First-principles data

When C26H16O2 in P21/c (at 0.5 GPa) is calculated with HSE06+D3, the cell parameter a is 17.55 Å, the b is 7.329 Å, the lattice constant c is 6.553 Å, the density is 1.438 g/cc, the nearest-neighbor distance averaged over all atoms is 1.162 Å and the shortest center-to-vertex distance in the H coordination polyhedron is 1.077 Å. In the lab, C26H16O2 (P21/c) shows a = 17.914, b = 7.661, c = 6.658 Å (single crystal, 296 K, single-crystal X-ray diffraction, on the paper's own axes). When trigonal Nb2CSTe in P3m1 is calculated with r2SCAN+D3(BJ), the cell parameter a is 3.331 Å, the lattice constant c is 9.125 Å, the density is 6.769 g/cc and the nearest-neighbor distance averaged over all atoms is 2.406 Å. We ran r2SCAN on orthorhombic Co5Ga6 in Immm (uniaxial [100] strain of +2%) and found that its cell parameter a is 4.096 Å, its b is 5.537 Å, its lattice constant c is 12.00 Å, its density is 8.698 g/cc, its nearest-neighbor distance averaged over all atoms is 2.428 Å and its shortest center-to-vertex distance in the Ga coordination polyhedron is 2.412 Å. We ran HSE06 on cubic K3SbO4 in P-43n and found that its cell parameter a is 6.945 Å, its density is 3.005 g/cc, its nearest-neighbor distance averaged over all atoms is 2.192 Å, its shortest center-to-vertex distance in the K coordination polyhedron is 2.698 Å and its longest K bond length in the first coordination shell is 2.698 Å. When orthorhombic MnW5 in Cmmm (FM ordering) is calculated with PBEsol, the cell parameter a is 4.389 Å, the b is 13.08 Å, the lattice constant c is 3.128 Å, the density is 18.01 g/cc and the nearest-neighbor distance averaged over all atoms is 2.655 Å. We ran r2SCAN on monoclinic Hf2PtGe in P21/m ((001)-plane biaxial strain: +1%) and found that its cell parameter a is 5.461 Å, its b is 3.882 Å, its lattice constant c is 7.641 Å, its density is 13.62 g/cc, its nearest-neighbor distance averaged over all atoms is 2.684 Å and its shortest center-to-vertex distance in the Ge coordination polyhedron is 2.627 Å. When In2Ga2PSb3 in P3m1 is calculated with r2SCAN, the cell parameter a is 4.361 Å, the lattice constant c is 14.46 Å, the density is 5.334 g/cc, the nearest-neighbor distance averaged over all atoms is 2.652 Å, the shortest center-to-vertex distance in the Ga coordination polyhedron is 2.596 Å and the longest Ga bond length in the first coordination shell is 2.680 Å. We ran rev-vdW-DF2 on trigonal Ge2Sb2Se5 in P-3m1 (uniaxial [1-100] strain of -0.5%) and found that its cell parameter a is 3.995 Å, its lattice constant c is 32.76 Å, its density is 5.729 g/cc, its nearest-neighbor distance averaged over all atoms is 2.770 Å, its shortest center-to-vertex distance in the Ge coordination polyhedron is 2.640 Å and its longest Ge bond length in the first coordination shell is 2.826 Å. We ran PBEsol on Mn2Rh3Sb in P-3m1 (+3% biaxial strain in the (0001) plane) and found that its cell parameter a is 4.472 Å, its lattice constant c is 5.255 Å, its density is 9.860 g/cc, its nearest-neighbor distance averaged over all atoms is 2.590 Å, its shortest center-to-vertex distance in the Mn coordination polyhedron is 2.571 Å and its longest Mn bond length in the first coordination shell is 3.152 Å. When rhombohedral ordered GeS0.5Te0.5 in R3m ((0001)-plane biaxial strain: -1.5%) is calculated with PBEsol, the cell parameter a is 3.910 Å, the lattice constant c is 20.02 Å, the density is 5.731 g/cc, the nearest-neighbor distance averaged over all atoms is 2.682 Å, the shortest center-to-vertex distance in the Te coordination polyhedron is 2.788 Å and the longest Te bond length in the first coordination shell is 3.047 Å. When trigonal Ga7AlSe5S3 in P3m1 ((0001)-plane biaxial strain: +0.75%) is calculated with HSE06+D3, the cell parameter a is 3.720 Å, the lattice constant c is 32.41 Å, the density is 4.301 g/cc, the nearest-neighbor distance averaged over all atoms is 2.416 Å, the shortest center-to-vertex distance in the Al coordination polyhedron is 2.432 Å and the longest Al bond length in the first coordination shell is 2.503 Å. We ran PBEsol on hexagonal ordered Mg0.875Zn0.125 in P-6m2 (uniaxial [1-100] strain of -0.5%) and found that its cell parameter a is 6.205 Å, its lattice constant c is 5.031 Å, its density is 2.325 g/cc, its nearest-neighbor distance averaged over all atoms is 3.066 Å, its shortest center-to-vertex distance in the Mg coordination polyhedron is 3.037 Å and its longest Mg bond length in the first coordination shell is 3.187 Å.